Formula & Symmetry & System & Theory & Remark & Calculated smallest direct gap [eV] & experiment \\
\hline
Al$_{3}$Ga$_{2}$InN$_{6}$ & #156 & - & PBE+SOC & - & 1.236 & - \\
GeO$_{4}$Si & #7 & (001)-plane biaxial strain: +3%, cell clamped out of plane & revPBE+D3(BJ) & - & 4.874 & - \\
Zn4S3Se & P3m1 & -1% biaxial strain in the (0001) plane & PBE0@PBE & - & 3.213 & - \\
AgCl (silver(I) chloride) & #194 & - & r2SCAN+D3(BJ) & - & 1.771 & AgCl (Fm-3m): smallest direct gap = 5.15 eV \\
O$_{4}$SiSn & #5 & uniaxially strained by -1% along [001] & HSE06@PBE & - & 4.682 & - \\
GaTe & - & sheet & WC & - & 1.592 & - \\
galena (lead(II) sulfide) & - & uniaxially strained by +1.5% along [110] & GW (G0W0@LDA) & - & 0.866 & unstrained PbS (rocksalt, Fm-3m): smallest direct gap = 0.41 eV (300 K) \\
GaAl2As2Sb & P3m1 & - & PBEsol & doubtful: the gap is so narrow that the bands may be crossed or inverted & 0.027 & - \\
cubic magnesium hexafluorozirconate & - & under 10 GPa pressure & PBEsol & - & 7.093 & - \\
Ge$_{3}$O$_{8}$Si & #65 & +0.5% biaxial strain parallel to (001) & PBEsol+D3(BJ) & - & 2.060 & - \\
Ba2BiTaO6 & R-3 & - & vdW-DF-C09 & - & 2.533 & Ba2BiTaO6 (R-3): band gap = 3.2 eV (film, 40 nm, optical absorption) \\
MoS$_{2}$Se$_{2}$W & - & 2D sheet & PBEsol+SOC & - & 1.319 & - \\
ZnSc2S2Se2 & Cmm2 & on the lattice of ZnAl2S2Se2 & PBE & - & 1.619 & - \\
Al$_{2}$PSb & #160 & - & PBE & - & 0.359 & - \\
SnC & R3m & - & LDA & - & 0.967 & - \\
alpha-germanium monoselenide & #62 & -2.4% biaxial strain parallel to (100) & HSE06@PBE & - & 1.009 & unstrained GeSe (Pnma): smallest direct gap = 1.15 eV (single crystal, room-temperature absorption) \\
HfO$_{6}$PbSnSr & #47 & - & vdW-DF-cx & - & 3.163 & - \\
SnSe$_{2}$ (tin(IV) selenide) & #227 & - & PBEsol & - & 0.359 & SnSe2 (CdI2 type, P-3m1): smallest direct gap = 1.97 eV (single crystal, 77 K, allowed direct transitions, optical absorption edge) \\
Cd$_{2}$SeTe & #115 & - & PBEsol & - & 0.421 & - \\
GeSb$_{2}$Se$_{2}$Te$_{2}$ & - & 2D sheet & HSEsol & - & 0.827 & - \\
GeSi & #187 & - & HSE06@PBE & - & 1.089 & - \\
alumotantite (aluminium tantalate) & - & - & PBE & - & 3.375 & - \\
ZnSe (zinc(II) selenide) & #186 & constrained to the ZnS lattice & HSE06@PBE & - & 2.946 & unstrained ZnSe (wurtzite, P63mc): band gap = 2.8 eV \\
Ga$_{3}$InTe$_{4}$ & #156 & - & PBE+D4 & - & 0.249 & - \\